Simulation summary

Fe9C [P63mc]
functional: r²SCAN
maximum atomic magnetic moment μ_max: 2.97 Bohr magnetons
magnetisation μ0M: 2.42 T
modulus of the electron spin polarization P(EF): 54 %
lowest energy among non-FM spin configurations, referenced to FM: 109 meV per magnetic atom

Ba2NiAlN3 [P-1]
functional: r²SCAN
maximum atomic magnetic moment μ_max: 0.86 Bohr magnetons
magnetisation μ0M: 0.01 T
modulus of the electron spin polarization P(EF): 31 %

TiCr2Ir3 [P4/mmm]
functional: r²SCAN
maximum atomic magnetic moment μ_max: 2.79 Bohr magnetons
magnetisation μ0M: 0.00 T
modulus of the electron spin polarization P(EF): 0.00 %
lowest energy among non-FM spin configurations, referenced to FM: -132 meV per magnetic atom

ScZrFe4 [F-43m]
functional: r²SCAN
maximum atomic magnetic moment μ_max: 2.51 Bohr magnetons
magnetisation μ0M: 0.92 T
modulus of the electron spin polarization P(EF): 19 %
lowest energy among non-FM spin configurations, referenced to FM: 177 meV per magnetic atom

CaYNiF7 [P21/m]
functional: r2SCAN+U
maximum atomic magnetic moment μ_max: 1.76 Bohr magnetons
magnetisation μ0M: 0.00 T
lowest energy among non-FM spin configurations, referenced to FM: -2 meV per magnetic atom

V3O4 [C2/c]
functional: r2SCAN+U
maximum atomic magnetic moment μ_max: 2.00 Bohr magnetons
magnetisation μ0M: 0.00 T
lowest energy among non-FM spin configurations, referenced to FM: -61 meV per magnetic atom

In3WO6 [P2/c]
functional: r²SCAN
remark: the magnetic order is undecided
maximum atomic magnetic moment μ_max: 0.52 Bohr magnetons
magnetisation μ0M: 0.08 T
modulus of the electron spin polarization P(EF): 70 %

In3O5 [P-1]
functional: r²SCAN
maximum atomic magnetic moment μ_max: 0.59 Bohr magnetons
magnetisation μ0M: 0.00 T
lowest energy among non-FM spin configurations, referenced to FM: -19 meV per magnetic atom

Mg2Fe2Se5 [Pmmn]
functional: r2SCAN+rVV10
maximum atomic magnetic moment μ_max: 3.26 Bohr magnetons
magnetisation μ0M: 0.00 T
lowest energy among non-FM spin configurations, referenced to FM: -430 meV per magnetic atom

CoRuO3 [Pmn2_1]
functional: r2SCAN+U
maximum atomic magnetic moment μ_max: 2.44 Bohr magnetons
magnetisation μ0M: 0.00 T
modulus of the electron spin polarization P(EF): 0.00 %

MoCrNi6 [P4/mmm]
functional: r²SCAN
maximum atomic magnetic moment μ_max: 2.54 Bohr magnetons
magnetisation μ0M: 0.00 T
modulus of the electron spin polarization P(EF): 0.00 %
lowest energy among non-FM spin configurations, referenced to FM: -6 meV per magnetic atom

Zr3Mo2Co2Si2 [Pnma]
functional: r²SCAN
remark: the magnetic order is undecided
maximum atomic magnetic moment μ_max: 0.74 Bohr magnetons
magnetisation μ0M: 0.00 T
modulus of the electron spin polarization P(EF): 0.00 %
lowest energy among non-FM spin configurations, referenced to FM: -3 meV per magnetic atom

NiIn2O4 [Imma]
functional: r2SCAN+U
maximum atomic magnetic moment μ_max: 1.71 Bohr magnetons
magnetisation μ0M: 0.00 T
lowest energy among non-FM spin configurations, referenced to FM: -6 meV per magnetic atom

Mg4V3O7 [I4/mmm]
functional: r2SCAN+U
maximum atomic magnetic moment μ_max: 2.18 Bohr magnetons
magnetisation μ0M: 0.00 T
lowest energy among non-FM spin configurations, referenced to FM: -213 meV per magnetic atom

Gd3Y13O23 [P1]
functional: r²SCAN
remark: the magnetic order is undecided
maximum atomic magnetic moment μ_max: 6.87 Bohr magnetons
magnetisation μ0M: 0.13 T
lowest energy among non-FM spin configurations, referenced to FM: -16 meV per magnetic atom

LiFe3Ni3SiP3 [Amm2]
functional: r²SCAN
maximum atomic magnetic moment μ_max: 2.44 Bohr magnetons
magnetisation μ0M: 0.00 T
modulus of the electron spin polarization P(EF): 0.00 %
lowest energy among non-FM spin configurations, referenced to FM: -61 meV per magnetic atom

Fe6GeSi [P4/mmm]
functional: r²SCAN
maximum atomic magnetic moment μ_max: 2.71 Bohr magnetons
magnetisation μ0M: 1.78 T
modulus of the electron spin polarization P(EF): 38 %
lowest energy among non-FM spin configurations, referenced to FM: 49 meV per magnetic atom

Lu2Fe9Ga [P-6m2]
functional: r²SCAN
maximum atomic magnetic moment μ_max: 2.73 Bohr magnetons
magnetisation μ0M: 1.41 T
modulus of the electron spin polarization P(EF): 26 %
lowest energy among non-FM spin configurations, referenced to FM: 36 meV per magnetic atom

YCr2As3 [P63/mmc]
functional: r2SCAN+rVV10
maximum atomic magnetic moment μ_max: 2.92 Bohr magnetons
magnetisation μ0M: 0.00 T
modulus of the electron spin polarization P(EF): 0.00 %
lowest energy among non-FM spin configurations, referenced to FM: -131 meV per magnetic atom

Er2LuC2 [P2_1/m]
functional: r²SCAN
remark: 4f moments left out; the magnetic order is undecided
maximum atomic magnetic moment μ_max: 0.07 Bohr magnetons
magnetisation μ0M: 0.12 T
modulus of the electron spin polarization P(EF): 44 %

zinc-blende FeAs [F-43m]
functional: r²SCAN
maximum atomic magnetic moment μ_max: 3.23 Bohr magnetons
magnetisation μ0M: 0.00 T
modulus of the electron spin polarization P(EF): 0.00 %
lowest energy among non-FM spin configurations, referenced to FM: -334.1 meV per magnetic atom
observed: FeAs (orthorhombic MnP-type, Pnma): ordered moment = 0.5 μB (powder, for Fe, 12 K, neutron diffraction)

Ba2SrY2Cu2PtO10 [C2/m]
functional: r2SCAN+U
maximum atomic magnetic moment μ_max: 0.64 Bohr magnetons
magnetisation μ0M: 0.00 T
lowest energy among non-FM spin configurations, referenced to FM: -3 meV per magnetic atom

Ni3Pd2 [R-3m]
functional: GGA-PBEsol
maximum atomic magnetic moment μ_max: 0.80 Bohr magnetons
magnetisation μ0M: 0.52 T
modulus of the electron spin polarization P(EF): 78 %
lowest energy among non-FM spin configurations, referenced to FM: 14 meV per magnetic atom

PdInF5 [P21]
functional: r²SCAN
maximum atomic magnetic moment μ_max: 1.39 Bohr magnetons
magnetisation μ0M: 0.00 T
lowest energy among non-FM spin configurations, referenced to FM: -44 meV per magnetic atom

Fe2SiO4 [C2/m]
functional: r²SCAN
remark: the magnetic order is undecided
maximum atomic magnetic moment μ_max: 3.23 Bohr magnetons
magnetisation μ0M: 0.00 T
observed: Fe2SiO4 (olivine, Pnma): ordered moment = 4.27 μB (for Fe, 40 K, neutron powder diffraction)

K2Cu3Ni2F15 [R-3m]
functional: r2SCAN+U
maximum atomic magnetic moment μ_max: 1.55 Bohr magnetons
magnetisation μ0M: 0.00 T

NiCo3F12 [C2/c]
functional: r2SCAN+U
maximum atomic magnetic moment μ_max: 3.11 Bohr magnetons
magnetisation μ0M: 0.00 T
lowest energy among non-FM spin configurations, referenced to FM: -63 meV per magnetic atom

Al2NbVTe6 [P-1]
functional: r2SCAN+rVV10
maximum atomic magnetic moment μ_max: 2.30 Bohr magnetons
magnetisation μ0M: 0.00 T
lowest energy among non-FM spin configurations, referenced to FM: -33 meV per magnetic atom

Al2VO4 [P4122]
functional: r2SCAN+U
maximum atomic magnetic moment μ_max: 2.13 Bohr magnetons
magnetisation μ0M: 0.00 T
lowest energy among non-FM spin configurations, referenced to FM: -237.1 meV per magnetic atom

CaMn2Ge2H [P4/mmm]
functional: r²SCAN
maximum atomic magnetic moment μ_max: 3.23 Bohr magnetons
magnetisation μ0M: 0.00 T
modulus of the electron spin polarization P(EF): 0.00 %
lowest energy among non-FM spin configurations, referenced to FM: -173 meV per magnetic atom

NiGa2ZrN4 [P3m1]
functional: r²SCAN
remark: the magnetic order is undecided
maximum atomic magnetic moment μ_max: 1.48 Bohr magnetons
magnetisation μ0M: 0.00 T
modulus of the electron spin polarization P(EF): 99 %
lowest energy among non-FM spin configurations, referenced to FM: -27 meV per magnetic atom

K2Ba2Cu5Ti5F36 [P-1]
functional: r2SCAN+U
maximum atomic magnetic moment μ_max: 0.77 Bohr magnetons
magnetisation μ0M: 0.01 T
lowest energy among non-FM spin configurations, referenced to FM: -24.6 meV per magnetic atom